DFT results

PBE+D3(BJ) run on Sn2S2SeTe (P3m1) finished: volume = 24.7 Å3/atom
DFT-PBEsol run on elemental iron (Fe) (Im-3m), spins ferromagnetic finished: net magnetization = 2.09 μB/atom; vs measured: Fe (Im-3m): saturation moment per atom = 2.22 μB (ground state)
vdW-DF-C09 run on Sn3CdO4 (C2/m) finished: heat of formation = -1.26 eV/atom
Stillinger-Weber (force field) run on Mo2Te3S, sheet, +1.2% biaxial strain in its plane finished: frequency of the lowest Γ-point optical mode (negative values denote imaginary frequencies) = 92.20 cm⁻¹
DFT-PBEsol run on AlInPSb (P-4m2), -1% uniaxial strain along [100] finished: energy relative to the unstrained structure = 0.720 meV per atom, uniaxial tensile stress (negative in compression) = -0.845 GPa
DFT-PBE run on PdSe2 (Pa-3), +0.8% biaxial strain in the (111) plane finished: theoretical electronic band gap = 0.00 eV; vs measured: unstrained PdSe2 (layered pentagonal, Pbca): band gap = 0.5 eV (optical transmission and reflection)
WC run on hafnium vanadium selenide (Hf2VSe6), nanosheet, +1% biaxial strain in its plane finished: E_vac − EF = 5.59 eV
DFT-PBE run on strontium calcium titanium oxide (SrCaTi2O6) (Cmcm), +1% biaxial strain in the (001) plane finished: energy relative to the unstrained structure = 2.149 meV per atom, average in-plane stress (tensile positive) = 3.135 GPa
DFT-r2SCAN run on ZrHg3 (Pm-3m) finished: volume = 21.6 Å3/atom; vs measured: volume = 20.79 Å³/atom (diffraction)
DFT-PBEsol run on CdGa2S4 (Fd-3m) finished: bulk elastic modulus = 82 GPa
PET-MAD-S 1.6 (machine-learned potential) run on Ti8CN3 (C222), +3.6% biaxial strain in the (001) plane finished: energy relative to the unstrained structure = 30.30 meV per atom, average in-plane stress (tensile positive) = 10.15 GPa
DFT-r2SCAN run on In4Se3S, sheet (remark: doubtful) finished: ionization potential (IP) = 6.33 eV
MACE-MPA-0 (machine-learned potential) run on ZrTi3Si2Ge2 (Pm) finished: bulk elastic modulus = 150 GPa
SevenNet-0 (machine-learned potential) run on barium hafnium oxide (Ba3HfO5) (I4/mcm) finished: Hill shear modulus = 25.90 GPa, Young's modulus (Voigt–Reuss–Hill average) = 67.44 GPa, c11 = 89.93 GPa, c12 = 27.83 GPa, c13 = 44.26 GPa, c33 = 104.6 GPa
DFT-r2SCAN run on TaSi4C5 (P3m1), +1.5% biaxial strain in the (0001) plane finished: electronic DOS in a window of about ±0.2 eV centered on the Fermi energy = 0.234 states/eV per atom, energy relative to the unstrained structure = 8.068 meV per atom, average in-plane stress (tensile positive) = 7.673 GPa
DFT-PBEsol run on B2 ruthenium monoaluminide finished: electronic DOS in a window of about ±0.2 eV centered on the Fermi energy = 0.790 states/eV per atom, average Fermi velocity = 5.588 10⁵ m/s